DFT-r2SCAN run on Dy2Ir2Sn (P4/mbm), (201) surface finished: E_vac − E_F = 4.0 eV
DFT-r2SCAN run on La3As2Se (Immm) finished: mass per unit volume = 6.09 g/cm^3, energy relative to competing phases = -5 meV per atom, cohesive energy = 5.38 eV/atom, DOS at E_F = 0.31 per eV per atom
DFT-r2SCAN run on lithium niobium nitride LiNbN2 (Pnma), neutral nitrogen vacancy defect finished: vacancy-induced Δμ_tot = 0.00 μB
DFT-r2SCAN run on zirconium vanadium selenide ZrV2Se4 (Cm) finished: mean atomic volume = 21 Å³ per atom
HSEsol run on zinc zirconium niobium oxide ZnZrNb2O8 (C2/c) finished: magnetization M = 0.0 Bohr magnetons per atom
DFT-r2SCAN run on lead iridium oxide Pb2IrO6 (P42/mnm) finished: enthalpy of formation = -0.9 eV/atom
r²SCAN+rVV10 run on SrSi2B2O8 (P-1) finished: mean atomic volume = 9 Å³ per atom [experimental value: SrSi2B2O8 (Pnma): volume 11.08 Å³/atom (diffraction)]
r²SCAN+rVV10 run on H12O4HfTaF12 (P-1) (remark: the magnetic order is undecided) finished: largest atomic magnetic moment = 0.37 μB, saturation magnetization = 0.04 T, lowest energy among non-FM spin configurations, referenced to FM = 0.0 meV per magnetic atom